Task: estimate the DFT-r2SCAN result for CaCoNiSb2 (space group I-4m2).
Answer: density of states within about 0.2 eV of the Fermi level 0.483 states/eV per atom, spin polarisation near the Fermi level -28.70 % and largest spin moment on one atom 1.271 μB

Q: What does MS2 give for CeLaRu4 (space group F-43m) (remark: doubtful)?
A: The density of states within about 0.2 eV of the Fermi level is 0.905 states/eV per atom.

Task: estimate the DFT-PBE result for AlGaSb2 (space group P3m1).
Answer: lowest optical phonon at the zone centre (negative if imaginary) 43.79 cm⁻¹

Task: estimate the DFT-PBE result for CdS3Zn2 (space group Imm2) (-0.5% biaxial strain in the (100) plane).
Answer: volume 21.8 Å³/atom

Q: What does DFT-PBEsol give for a free-standing 2D crystal of Al2BeS4?
A: The mean in-plane Young's modulus of the sheet is 124.7 N/m.

Q: What does DFT-PBE give for cobalt monoaluminide (CoAl) (space group P-6m2)?
A: The formation energy is -0.34 eV/atom.
As measured, CoAl (CsCl type, Pm-3m) has a formation enthalpy of -26.4 kcal/mol.

Task: estimate the DFT (LDA) result for HSi3 (space group P-3m1) (+2% biaxial strain in the (0001) plane).
Answer: volume 17.7 Å³/atom

Q: What does DFT-PBE give for AlGa4P5 (space group Imm2) (-3.6% biaxial strain in the (001) plane, other dimensions held)?
A: The mean distance to the nearest neighbour is 2.326 Å, the shortest distance from Al to its first shell of neighbours is 2.325 Å and the longest distance from Al to its first shell of neighbours is 2.326 Å.

Task: estimate the MACE-MPA-0 (machine-learned potential) result for rock-salt SnSe (space group Fm-3m) (remark: doubtful: it includes the strain energy of another functional's geometry).
Answer: formation energy -0.44 eV/atom
Experiment gives SnSe (Pnma) a formation enthalpy of -21.5 kcal/mol, or -0.466 eV/atom (298 K).

Q: What does DFT-r2SCAN give for L12 Ag3In?
A: The volume is 18.4 Å³/atom.
Measurements on it find a volume of 17.79 Å³/atom (diffraction).

Q: What does SevenNet-0 (machine-learned potential) give for Ga2PSb (space group P-4m2) (P-4m2 order with 50% unlike pairs)?
A: The formation energy is -0.23 eV/atom.

Q: What does DFT-PBE give for AsGa4P3 (space group Amm2)?
A: The formation energy is -0.40 eV/atom.